DFT results

Q: What does DFT (r2SCAN) give for Ni (nickel)?
A: The elastic constant C12 is 171.2 GPa, the elastic constant C44 is 143.5 GPa, the largest spin moment on one atom is 0.712 μB, the Poisson's ratio (Hill average) is 0.289, the longitudinal speed of sound in a polycrystal is 6.220 km/s and the transverse speed of sound in a polycrystal is 3.389 km/s.
When it is measured, the C12 is 147.3 GPa (cubic, single crystal, 298 K), the C44 is 124 GPa (298 K), the ordered moment is 0.6 μB (for Ni, reduced to saturation at 0 K), the Poisson's ratio is 0.3 (fcc), the longitudinal speed of sound is 5.8 km/s (isotropic material) and the transverse speed of sound is 3000 m/s (298 K).

Task: estimate the DFT (LDA) result for NbLaPb₂O₆ [Fm-3m].
Answer: electron effective mass 0.28 m_e

Q: What does DFT (PBEsol) give for ScTaO₄ (scandium orthotantalate) [I-4m2]?
A: The hole mass (harmonic mean over directions) is 1.754 m_e, the shear modulus (Hill average) is 55.52 GPa, the Young's modulus (Hill average) is 150.8 GPa, the elastic constant C11 is 399.4 GPa and the elastic constant C12 is 102.1 GPa.

Q: What does PET-OMAD-S+D3(BJ) (machine-learned potential) give for Na₂CO₃ (disodium carbonate) [C2/m] (biaxially strained by +2% in the (010) plane)?
A: The energy relative to the unstrained cell is 2.596 meV/atom and the mean in-plane stress, positive in tension is 1.766 GPa.